Simulation summary

PtPd4Ba (space group Cmmm, orthorhombic) / r2SCAN / modulus of elasticity in shear: 47.9 GPa / E-modulus: 127 GPa / ν: 0.33 / theoretical density: 10.9 g/cm^3 / incompressibility K: 120 GPa / universal elastic anisotropy index: 0.23
CuPtCa (space group Imma, orthorhombic) / r2SCAN / modulus of elasticity in shear: 48.1 GPa / E-modulus: 126 GPa / ν: 0.31 / theoretical density: 9.47 g/cm^3 / incompressibility K: 112 GPa / universal elastic anisotropy index: 0.37
Ni2LuSi2 (space group I4/mmm, tetragonal) / r2SCAN / modulus of elasticity in shear: 75.0 GPa / E-modulus: 193 GPa / ν: 0.29 / theoretical density: 8.12 g/cm^3 / incompressibility K: 152 GPa / universal elastic anisotropy index: 0.23
Ni2LaP4 (space group I4/mmm, tetragonal) / r2SCAN / modulus of elasticity in shear: 56.3 GPa / E-modulus: 147 GPa / ν: 0.31 / theoretical density: 5.42 g/cm^3 / incompressibility K: 127 GPa / universal elastic anisotropy index: 0.16
YSc4In5 (space group P4/mmm) / r2SCAN / modulus of elasticity in shear: 31.8 GPa / E-modulus: 82.8 GPa / ν: 0.30 / theoretical density: 6.07 g/cm^3 / incompressibility K: 69.3 GPa / universal elastic anisotropy index: 3.0
La4Pt3Sn (space group Pmm2) / r2SCAN / modulus of elasticity in shear: 21.6 GPa / E-modulus: 59.3 GPa / ν: 0.37 / theoretical density: 9.67 g/cm^3 / incompressibility K: 78.6 GPa / universal elastic anisotropy index: 0.66
Mg6SnO8 (space group Fm-3m) / r2SCAN / modulus of elasticity in shear: 101 GPa / E-modulus: 244 GPa / ν: 0.21 / theoretical density: 4.19 g/cm^3 / incompressibility K: 139 GPa / universal elastic anisotropy index: 0.30
Zn3Pt2Sc (space group P6/mmm, hexagonal) / r2SCAN / modulus of elasticity in shear: 53.4 GPa / E-modulus: 143 GPa / ν: 0.34 / theoretical density: 10.8 g/cm^3 / incompressibility K: 145 GPa / universal elastic anisotropy index: 0.23
AlMn2Ti3 (space group P4/mmm, tetragonal) / r2SCAN / modulus of elasticity in shear: 78.7 GPa / E-modulus: 203 GPa / ν: 0.29 / theoretical density: 5.51 g/cm^3 / incompressibility K: 159 GPa / universal elastic anisotropy index: 0.25
SCBO (space group I-42m, tetragonal) / r2SCAN / modulus of elasticity in shear: 31.7 GPa / E-modulus: 83.8 GPa / ν: 0.32 / theoretical density: 4.08 g/cm^3 / incompressibility K: 60.9 GPa / universal elastic anisotropy index: 11; vs experiment: density = 4.1 g/cm³ (tetragonal)
Co12Zr2P7 (space group P-6, hexagonal) / r2SCAN / modulus of elasticity in shear: 120 GPa / E-modulus: 306 GPa / ν: 0.28 / theoretical density: 7.66 g/cm^3 / incompressibility K: 231 GPa / universal elastic anisotropy index: 0.01
sodium cuprate(III) (space group C2/m, monoclinic) / r2SCAN / modulus of elasticity in shear: 37.4 GPa / E-modulus: 96.1 GPa / ν: 0.28 / theoretical density: 4.32 g/cm^3 / incompressibility K: 55.5 GPa / universal elastic anisotropy index: 5.1
YbCsP2O7 (space group P2_1/c, monoclinic) / r2SCAN / modulus of elasticity in shear: 27.7 GPa / E-modulus: 68.7 GPa / ν: 0.24 / theoretical density: 4.41 g/cm^3 / incompressibility K: 43.2 GPa / universal elastic anisotropy index: 0.97
Mn3Mg2O8 (space group P6_3mc, hexagonal) / r²SCAN+U / modulus of elasticity in shear: 74.0 GPa / E-modulus: 192 GPa / ν: 0.30 / theoretical density: 4.28 g/cm^3 / incompressibility K: 152 GPa / universal elastic anisotropy index: 0.59
MnNb2Hf (space group Immm, orthorhombic) / r2SCAN / modulus of elasticity in shear: 63.2 GPa / E-modulus: 169 GPa / ν: 0.34 / theoretical density: 10.3 g/cm^3 / incompressibility K: 171 GPa / universal elastic anisotropy index: 0.64
Be2MgS3 (space group Cc, monoclinic) / r2SCAN / modulus of elasticity in shear: 43.0 GPa / E-modulus: 110 GPa / ν: 0.28 / theoretical density: 2.27 g/cm^3 / incompressibility K: 81.4 GPa / universal elastic anisotropy index: 0.60
In5Au2Sc4 (space group P2/m, monoclinic) / r2SCAN / modulus of elasticity in shear: 41.1 GPa / E-modulus: 105 GPa / ν: 0.28 / theoretical density: 7.91 g/cm^3 / incompressibility K: 76.4 GPa / universal elastic anisotropy index: 0.76
YAsS (space group I4/mmm) / r2SCAN / modulus of elasticity in shear: 60.5 GPa / E-modulus: 149 GPa / ν: 0.23 / theoretical density: 5.22 g/cm^3 / incompressibility K: 92.0 GPa / universal elastic anisotropy index: 0.39
AlRhSc2 (space group P4/mmm, tetragonal) / r2SCAN / modulus of elasticity in shear: 39.6 GPa / E-modulus: 106 GPa / ν: 0.33 / theoretical density: 5.08 g/cm^3 / incompressibility K: 104 GPa / universal elastic anisotropy index: 3.0
AuV15 (space group Pmmm, orthorhombic) / r2SCAN / modulus of elasticity in shear: 63.4 GPa / E-modulus: 172 GPa / ν: 0.35 / theoretical density: 7.32 g/cm^3 / incompressibility K: 194 GPa / universal elastic anisotropy index: 0.05
chalcopyrite MgSiN2 (space group I-42d) / r2SCAN / modulus of elasticity in shear: 107 GPa / E-modulus: 269 GPa / ν: 0.26 / theoretical density: 3.16 g/cm^3 / incompressibility K: 187 GPa / universal elastic anisotropy index: 2.3; vs experiment: MgSiN2 (Pna21): shear modulus = 113 GPa (powder), Young's modulus = 281 GPa (ceramic), Poisson's ratio = 0.246 (powder), density = 3140 kg/m³, or 3.14 g/cm³ (ceramic, 300 K), bulk modulus = 184 GPa (powder)
PtPd3La2Ge4 (space group P-4m2, tetragonal) / r2SCAN / modulus of elasticity in shear: 36.6 GPa / E-modulus: 99.8 GPa / ν: 0.36 / theoretical density: 9.23 g/cm^3 / incompressibility K: 120 GPa / universal elastic anisotropy index: 1.0
MnRb2Br4 (space group I4/mmm, tetragonal) / r²SCAN+U+rVV10 / modulus of elasticity in shear: 8.5 GPa / E-modulus: 22.5 GPa / ν: 0.32 / theoretical density: 3.82 g/cm^3 / incompressibility K: 21.0 GPa / universal elastic anisotropy index: 1.6
Pb4BiO8P (space group P-1, triclinic) / r²SCAN+rVV10 / modulus of elasticity in shear: 28.2 GPa / E-modulus: 72.2 GPa / ν: 0.28 / theoretical density: 8.58 g/cm^3 / incompressibility K: 50.2 GPa / universal elastic anisotropy index: 1.0
Ir4NiY2Ge3 (space group P-4m2, tetragonal) / r2SCAN / modulus of elasticity in shear: 53.1 GPa / E-modulus: 145 GPa / ν: 0.37 / theoretical density: 11.7 g/cm^3 / incompressibility K: 179 GPa / universal elastic anisotropy index: 0.16
AlFeO3 (space group R-3, rhombohedral) / r²SCAN+U / modulus of elasticity in shear: 118 GPa / E-modulus: 303 GPa / ν: 0.28 / theoretical density: 4.63 g/cm^3 / incompressibility K: 233 GPa / universal elastic anisotropy index: 0.22
BaCuTe2O6 (space group C2/c, monoclinic) / r2SCAN / modulus of elasticity in shear: 18.0 GPa / E-modulus: 47.1 GPa / ν: 0.31 / theoretical density: 5.14 g/cm^3 / incompressibility K: 35.7 GPa / universal elastic anisotropy index: 1.9
C16H20Gd2O20S2 (space group P-1, triclinic) / r²SCAN+rVV10 / modulus of elasticity in shear: 12.9 GPa / E-modulus: 33.8 GPa / ν: 0.31 / theoretical density: 2.56 g/cm^3 / incompressibility K: 27.9 GPa / universal elastic anisotropy index: 1.6
Sr2V3O9 (space group Cc) / r²SCAN+U / modulus of elasticity in shear: 39.8 GPa / E-modulus: 104 GPa / ν: 0.31 / theoretical density: 4.23 g/cm^3 / incompressibility K: 87.0 GPa / universal elastic anisotropy index: 1.1
Sc5AsSe5 (space group C2/m, monoclinic) / r2SCAN / modulus of elasticity in shear: 50.5 GPa / E-modulus: 124 GPa / ν: 0.22 / theoretical density: 4.78 g/cm^3 / incompressibility K: 74.5 GPa / universal elastic anisotropy index: 0.47
BiCaO3 (space group R3, rhombohedral) / r2SCAN / modulus of elasticity in shear: 44.8 GPa / E-modulus: 117 GPa / ν: 0.30 / theoretical density: 6.66 g/cm^3 / incompressibility K: 94.5 GPa / universal elastic anisotropy index: 0.22
Rb4H4Te2O10·10H2O (space group P-1, triclinic) / r2SCAN / modulus of elasticity in shear: 10.8 GPa / E-modulus: 28.8 GPa / ν: 0.33 / theoretical density: 2.96 g/cm^3 / incompressibility K: 28.2 GPa / universal elastic anisotropy index: 0.48